{"compound": "Cu2In2Se3S", "space_group": "C2", "system": "at 4 GPa", "method": "SevenNet-l3i5 (machine-learned potential)", "mean atomic volume [Å³ per atom]": 23}
{"compound": "Ag₄Au₂TaNbS₈", "space_group": "P-4m2", "system": "ε_biax = -3% in the (001) plane", "method": "HSE06 hybrid DFT", "mean atomic volume [Å³ per atom]": 27}
{"compound": "MoPd₃", "space_group": "P6₃/mmc", "method": "r2SCAN meta-GGA", "mean atomic volume [Å³ per atom]": 15}
{"compound": "PtAuNi₂Si₂", "space_group": "P3m1", "method": "r2SCAN meta-GGA", "mean atomic volume [Å³ per atom]": 14}
{"compound": "Cs₃AuBr₂", "space_group": "Immm", "method": "r²SCAN+SOC", "mean atomic volume [Å³ per atom]": 49}
{"compound": "PtNO₂F₆", "space_group": "Cmmm", "system": "at a pressure of 2 GPa", "method": "r²SCAN+D3(BJ)", "mean atomic volume [Å³ per atom]": 12}
{"compound": "GaAl₄P₂As₃", "space_group": "I-4m2", "method": "DFT (PBEsol)", "mean atomic volume [Å³ per atom]": 22}
{"compound": "MgV2O6", "space_group": "C2/m", "system": "-0.8% biaxial strain in the (010) plane", "observed": "unstrained MgV2O6 (C2/m): volume 11.28 Å³/atom (diffraction)", "method": "PET-OMat-S (machine-learned potential)", "mean atomic volume [Å³ per atom]": 14}
{"compound": "Cd₂Zn₃S₃Te₂", "space_group": "R3m", "method": "PET-MAD-S 1.6 (machine-learned potential)", "mean atomic volume [Å³ per atom]": 25}
{"compound": "MgAg₂SiSe₄", "space_group": "I-42m", "method": "BEEF-vdW", "mean atomic volume [Å³ per atom]": 26}
{"compound": "CrO₂", "space_group": "Pa-3", "observed": "CrO2 (P42/mnm): volume 9.50 Å³/atom (diffraction)", "method": "DFT (PBEsol)", "mean atomic volume [Å³ per atom]": 9}
{"compound": "ordered Sn₀.₂₅Si₀.₂₅Ge₀.₅", "space_group": "P3m1", "system": "+4.5% [1-100] uniaxial strain", "method": "HSE06 hybrid DFT", "mean atomic volume [Å³ per atom]": 26}